Computed values

| Compound | Space group | Functional | Mean atomic volume [Å³/atom] | experiment |
|---|---|---|---|---|
| SnZr2HfS8 | Cm | PBE+D3(BJ) | 22.1 | - |
| CuNaO2 | C2/m | DFT (PBE) | 12.2 | volume 11.44 Å³/atom (diffraction) |
| Al4Ag | C2/m | EAM (force field) | 16.7 | - |
| CuAu | C2/m | DFT (PBE) | 15.4 | CuAu (P4/mmm): volume 14.39 Å³/atom (diffraction) |
| BiLiSeTe | Pmn21 | DFT (PBEsol) | 26.8 | - |
| cubic spinel In2ZnO4 | - | PET-OMat-S (machine-learned potential) | 13.2 | - |
| 1T-HfSe2 | P-3m1 | PBE+D3(BJ) | 24.2 | - |
| SnMgN2 | P3m1 | DFT (PBE) | 14.4 | - |
| SnHgTa6 | Pm-3 | SevenNet-l3i5 (machine-learned potential) | 18.9 | - |
| PbSnGe6Te8 | Cm | DFT (PBEsol) | 27.5 | - |
| GaAlPSb | R3m | PET-MAD-S 1.6+D3(BJ) (machine-learned potential) | 24.1 | - |
| La4As3N | Pm-3m | MACE-MPA-0 (machine-learned potential) | 27.3 | - |